According to DFT (LDA), Ga2Ag2SeSTe2 (No. 5) (biaxially strained by +0.5% in the (001) plane) has an energy relative to the unstrained structure of 0.308 meV atom⁻¹ and a mean in-plane normal stress in the tension-positive convention of 0.389 GPa. At the rVV10 level, MoLi2Br6 (No. 148) shows a lowest zone-centre optic mode frequency (negative when imaginary) of 61.54 cm-1. At the DFT-PBEsol level, MoWTaNb (No. 35) shows a formation enthalpy of -0.08 eV per atom. According to optB86b-vdW, GaIn2Zr (No. 123) has an electronic density of states near the Fermi level (within about 0.2 eV) of 0.402 states/eV per atom and a mean Fermi speed of 6.462 10⁵ m/s. At the MACE-MPA-0 (machine-learned potential) level, ZnCa2O3 (No. 71) shows a volume of 12.8 Å³/atom. At the DFT-HSE06 level, ordered Sc0.5Ga0.5N (No. 8) (under uniaxial strain of +2% in the [010] direction, other dimensions fixed) shows an average nearest-neighbor distance of 1.992 Å, a shortest Sc–neighbor distance in the first coordination shell of 2.062 Å and a longest Sc bond length in the first coordination shell of 2.200 Å. According to DFT-PBEsol, Ba2AsTaO6 (No. 225) has a volume of 14.0 Å³/atom. At the DFT-PBEsol level, AuPd (Pmmn) shows a K0 of 190 GPa. At the DFT-PBEsol level, Si5C3SnGe (No. 8) shows an electronic density of states near the Fermi level (within about 0.4 eV) of 0.217 states/eV per atom, a polycrystalline shear modulus in the Voigt-Reuss-Hill approximation of 81.93 GPa, a Young's modulus E in the Hill approximation of 199.8 GPa, a maximum zone-centre vibrational frequency of the computational cell of 816.6 cm-1, a VRH Poisson's ratio of 0.219 and a longitudinal wave velocity of the polycrystalline aggregate of 7.230 km/s. According to r2SCAN+rVV10, Cu3Au-type Pt3Hf has a volume of 15.9 Å³/atom. As measured, Pt3Hf (P63/mmc) has a volume of 15.83 Å³/atom (diffraction). At the GW (G0W0 from HSE06) level, CaClI (No. 12) (+3% [001] uniaxial strain) (remark: doubtful: the step to a band edge, which was taken from another method's bands, may not hold here) shows a calculated band gap of 6.47 eV. At the DFT-PBEsol level, Ir7Ti (No. 225) shows a formation enthalpy of -0.38 eV per atom. According to DFT-HSE06, SnSi5 (No. 156) has an electron effective mass of 0.28 m0. According to SOGGA, AlAgGeS4 (No. 82) has a volume of 21.5 Å³/atom. At the DFT-PBEsol level, Al2InPAs2 (No. 44) shows a calculated band gap of 1.43 eV. At the DFT-r2SCAN level, PtHf (No. 129) (remark: without LO-TO splitting) shows a highest optical phonon frequency at Γ of 148 cm-1. At the DFT-PBEsol level, rutile VO2 (P42/mnm) (remark: without LO-TO splitting) shows a highest optical phonon frequency at Γ of 696 cm-1. In the lab, VO2 (low-temperature phase, P21/c) shows a highest zone-centre phonon of 710 cm⁻¹ (infrared-active, E perpendicular to a_m, infrared spectroscopy). At the DFT-HSE06 level, Ga2Pd (No. 140) shows a lowest zone-centre optic mode frequency (negative when imaginary) of 68.92 cm-1. At the MACE-MPA-0 (machine-learned potential) level, Al2PtNi2Ca (No. 65) shows a transverse acoustic velocity vT in polycrystalline form of 2.939 km/s and a θD from the mean sound velocity of 384.2 K. According to DFT-PBEsol, ZnZrHfMg (No. 99) has a K0 of 80 GPa. According to DFT-PBEsol, Mg4InGaNb2N8 (Pm) (remark: without LO-TO splitting) has a highest optical phonon frequency at Γ of 803 cm-1. At the DFT (LDA) level, calcium magnesium silicide (CaMgSi) (No. 129) shows a formation enthalpy of -0.49 eV per atom. According to DFT-HSE06, half-Heusler BiMgCu (No. 216) (at a pressure of 3 GPa) (remark: without LO-TO splitting) has a highest optical phonon frequency at Γ of 202 cm-1. At the DFT-HSE06 level, AlNi2Mo (No. 123) shows a formation enthalpy of -0.26 eV per atom. At the DFT-r2SCAN level, W6SiAs (No. 200) shows a formation enthalpy of 0.18 eV per atom. According to DFT-HSE06, NiPdSi2 (No. 8) has a calculated band gap of 0.00 eV. According to DFT-PBEsol, FeSi-type AlPt has a total EPC strength λ of 0.137 and an electron MFP at room temperature of 17.78 nm. According to r2SCAN+SOC, YScSe2 (R3m) has a volume of 22.3 Å³/atom. According to DD-RSH-CAM, B3P2Sb (No. 44) (under uniaxial strain of +3.6% in the [100] direction, other dimensions fixed) has a calculated band gap of 1.16 eV. At the HSE06+D3(BJ) level, ordered Ga0.875Al0.125S (No. 156) shows a calculated band gap of 2.00 eV. At the optB88-vdW level, germanium(IV) sulfide (GeS2) (No. 152) (biaxially strained by +0.75% in the (0001) plane) (remark: without LO-TO splitting) shows a highest optical phonon frequency at Γ of 372 cm-1. At the DFT-PBEsol level, Ga2GeTe4 (No. 12) (constrained to the Sc2GeTe4 lattice) shows an average nearest-neighbor distance of 2.872 Å and a mean Ga-site bond distance (CN = 6) of 2.898 Å.